1. SnNb2O6 (space group C2/c): DD-r2SCANH with spin-orbit coupling excess of the least direct gap over the band gap by DD-r2SCANH 0.13 eV
2. cubic PtAg3 (space group Pm-3m, cubic): r2SCAN resistivity at 300 K 2.6 μΩ cm
3. triclinic LiAg3O4 (11-1) surface (space group P-1, triclinic): r2SCAN surface energy 0.74 J/m²
4. rock-salt MgSe (space group Fm-3m): HSE06 net magnetic moment 0.00 μB per atom
5. rhombohedral Y6IrO12 (space group R-3, rhombohedral): r2SCAN (remark: without scattering by spins) lattice thermal conductivity along a at 300 K by the Boltzmann equation in r2SCAN 5.01 W/(m K), lattice thermal conductivity along b at 300 K by the Boltzmann equation in r2SCAN 5.01 W/(m K), lattice thermal conductivity along c at 300 K by the Boltzmann equation in r2SCAN 6.25 W/(m K), mean lattice thermal conductivity with one isotope of each element at 300 K by the Boltzmann equation in r2SCAN 5.43 W/(m K), lattice thermal conductivity in its best direction at 300 K by the Boltzmann equation in r2SCAN 6.25 W/(m K)
6. orthorhombic Sc2Ir3Al (space group Cmmm, orthorhombic): r2SCAN density 12.41 g/cm³, energy above competing phases 29 meV/atom, cohesive energy 6.58 eV/atom, states at Fermi level 0.08 per eV per atom
7. cubic ZrRu3C (space group Pm-3m, cubic): r2SCAN bulk modulus 277 GPa
8. cubic TaV4Tc3 (space group Im-3m, cubic): r2SCAN density 10.04 g/cm³, energy above competing phases 93 meV/atom, cohesive energy 6.02 eV/atom, states at Fermi level 0.40 per eV per atom
9. orthorhombic Sc4CoGe8 (013) surface (space group Pmm2, orthorhombic), spin polarization neglected: r2SCAN surface energy 1.06 J/m²
10. tetragonal MgCd2ZnTe4 (space group I-4, tetragonal): an optimally tuned hybrid (PBE-based, with a spin-orbit correction) calculated excess of the least direct gap over the band gap, by the optimally tuned hybrid 0.00 eV
11. monoclinic lithium metaarsenate (LiAsO3) (space group C2/c, monoclinic): HSE06 calculated least direct gap 5.45 eV, calculated band gap with spin-orbit coupling 5.31 eV
12. cubic Sc3VO6 (space group Ia-3, cubic), gap: HSE06, wavelength: 193, period: 100, width: 30, height: 150: Meep, on r2SCAN+U with the gap of HSE06 wire-grid extinction ratio at 193 nm 7.4 dB, wire-grid transmittance at 193 nm 53 %
13. orthorhombic Sc4GeTe3 (space group Cmmm, orthorhombic): PBEsol density 5.61 g/cm³, energy above competing phases 13 meV/atom, states at Fermi level 0.47 per eV per atom
14. CsCl-type ScCd (111) surface: r2SCAN surface energy 1.39 J/m²
15. cubic LiCu2Ge (space group Fm-3m, cubic), pH: 7: a Pourbaix diagram (r2SCAN, with tabulated energies of ions and oxides) driving force to decompose in water at pH 7 and 1.23 V 2.93 eV per atom, share of its atoms other than O and H that dissolve or leave as gas at pH 7 and 1.23 V 50 %, volume of the solids with oxygen that it turns into at pH 7 and 1.23 V, over its own 0.9
16. monoclinic TaNbO4 (space group C2/m, monoclinic): HSE06 volume 13.5 Å³ per atom
17. MgCdZn2Se4 (space group I-42m): r2SCAN+rVV10 lattice thermal conductivity along a at 300 K by the Boltzmann equation in r2SCAN 7.31 W/(m K), lattice thermal conductivity along b at 300 K by the Boltzmann equation in r2SCAN 7.31 W/(m K), lattice thermal conductivity along c at 300 K by the Boltzmann equation in r2SCAN 6.58 W/(m K), free path beyond which half of the heat is carried at 300 K by the Boltzmann equation in r2SCAN 120.5 nm, mean lattice thermal conductivity with one isotope of each element at 300 K by the Boltzmann equation in r2SCAN 7.30 W/(m K), share of the heat-carrying phonons' scattering that is by four-phonon collisions at 300 K by the Boltzmann equation in r2SCAN 16.4 %
18. hexagonal Mg3Sn (space group P63/mmc, hexagonal): r2SCAN net magnetic moment 0.00 μB per atom
19. Mg2Ge3O8 (space group P4332): HSE06 volume 10.8 Å³ per atom
20. BaSi2-type strontium digermanide: r2SCAN lattice thermal conductivity in its best direction at 300 K by the Boltzmann equation in r2SCAN 1.24 W/(m K)
21. Rb3Nb(O2)4 (space group I-42m): r2SCAN formation energy -1.53 eV per atom
22. tetragonal KNaSmTaO5 (space group P4/nmm, tetragonal): HSE06 (remark: 4f levels left out) calculated band gap 5.08 eV
23. beta-tantalum oxide nitride (space group P21/c, monoclinic): r2SCANh static dielectric constant 24.0
24. rhombohedral Ba4ZrO6 (space group R-3c, rhombohedral): r2SCAN0 (remark: without LO-TO splitting) highest zone-center phonon frequency 596 cm⁻¹